Simulation summary

Formula  Symmetry  Case  experiment  Theory  Remark  Result
brookite TiO₂  -  [100]–[001] shear strain: +6.75%  unstrained TiO2 (rutile, P42/mnm): highest zone-centre phonon = 826 cm⁻¹ (Raman)  HSE06 hybrid DFT  without LO-TO splitting  maximum zone-center phonon frequency (no LO-TO splitting) 888 1/cm
LaCoSn₅  P4/mmm, tetragonal  -  -  r2SCAN meta-GGA  -  C33 122.2 GPa; C44 20.47 GPa; Poisson's ratio (Voigt–Reuss–Hill average) 0.324; longitudinal wave speed cL in a polycrystal 3.717 km/s; polycrystalline transverse sound velocity 1.896 km/s; elastic Debye temperature θD 219.3 K
Cd₂Si  Fm3̄m, cubic  -  -  vdW-DF2  -  bulk modulus B 32 GPa
NaInSTe  Cc  -  -  sX-LDA  -  computed minimum direct band gap 2.038 eV
SrH2S2  P-3m1  -  -  HSE06+BSE  -  binding energy Eb of the lowest-energy direct exciton 1.168 eV; refractive index at 589 nm including excitonic effects 2.037
Ag2CdVS2Te2  Fmm2  -  -  r2SCAN meta-GGA  -  atomic volume 26.8 Å^3/atom
La2Rh3Ge  R-3m  -3% biaxial strain in the (0001) plane  -  PET-OMat-S (machine-learned potential)  -  atomic volume 18.6 Å^3/atom
Cs3RbNa2As2  P3m1  -  -  PET-OMAD-S (machine-learned potential)  without LO-TO splitting  maximum zone-center phonon frequency (no LO-TO splitting) 147 1/cm
ScFeIn  I4mm  -  -  HSE06 hybrid DFT  -  highest spin magnetic moment among all atomic sites 2.666 μ_B
FrRb₂Ag₃As₂  R3̄m, rhombohedral  -  -  PET-MAD-S 1.6 (machine-learned potential)  -  bulk modulus B 23 GPa
Au4In7Sb  P-43m  -  -  AM05  doubtful  D(E) averaged from about 0.4 eV below to about 0.4 eV above EF 0.300 states/eV per atom
Cs2NaAlBr3F3  Fmm2  -  -  r2SCAN+D3(BJ)  -  average electron effective mass 0.47 m₀
BaSi6N8O  Imm2  -3.6% biaxial strain in the (001) plane, other dimensions held  -  B3LYP  -  computed electronic band gap 6.21 eV
GaBNAs  P6̄m2, hexagonal  at 1 gigapascals  -  HSE06+D3(BJ)  -  computed minimum direct band gap 0.526 eV
Cd3ZnSeTe3  Pmm2  -  -  r2SCAN meta-GGA  -  hole effective mass (harmonic mean over directions) 0.222 m₀
Zn₂Cu₃Ge  R3̄m, rhombohedral  -  -  r2SCAN+SOC  -  atomic volume 13.4 Å^3/atom
Co₃Al₂Ge₂  Immm, orthorhombic  (100) in-plane biaxial strain of +1%  -  LAK  -  computed electronic band gap 0.00 eV
Mo₂C  Pnnm, orthorhombic  -  -  PBEsol+DMFT  -  maximum long-time d-shell magnetic moment in the paramagnetic phase 0.093 μ_B; maximum equal-time d-shell moment 1.745 μ_B; QP mass enhancement 1.107
Cs2SnP2  Ibam  -  -  r2SCAN+SOC  -  average electron effective mass 0.93 m₀
GaAlB2N4  Pm  -  -  DFT (PBEsol)  -  longitudinal wave speed cL in a polycrystal 10.60 km/s; polycrystalline transverse sound velocity 6.267 km/s; elastic Debye temperature θD 1025 K
Rb₂NaIrCl₆  Fm3̄m, cubic  -  -  DFT (PBEsol)  -  total (electronic + ionic) dielectric constant 8.4
Tl₃SeCl  C2/m, monoclinic  same cell size and shape as Tl₃SCl  -  HISS+SOC  -  computed electronic band gap 0.36 eV
Pb₆SnSe₇  R3̄m, rhombohedral  -  -  SOGGA11  doubtful: it includes the strain energy of another functional's geometry  ΔEf -0.49 eV per atom
Rb₃KTe₂  P4̄m2, tetragonal  -  -  PET-MAD-S 1.6 (machine-learned potential)  -  C44 5.24 GPa; Poisson's ratio (Voigt–Reuss–Hill average) 0.294; longitudinal wave speed cL in a polycrystal 2.597 km/s; polycrystalline transverse sound velocity 1.404 km/s; elastic Debye temperature θD 126.6 K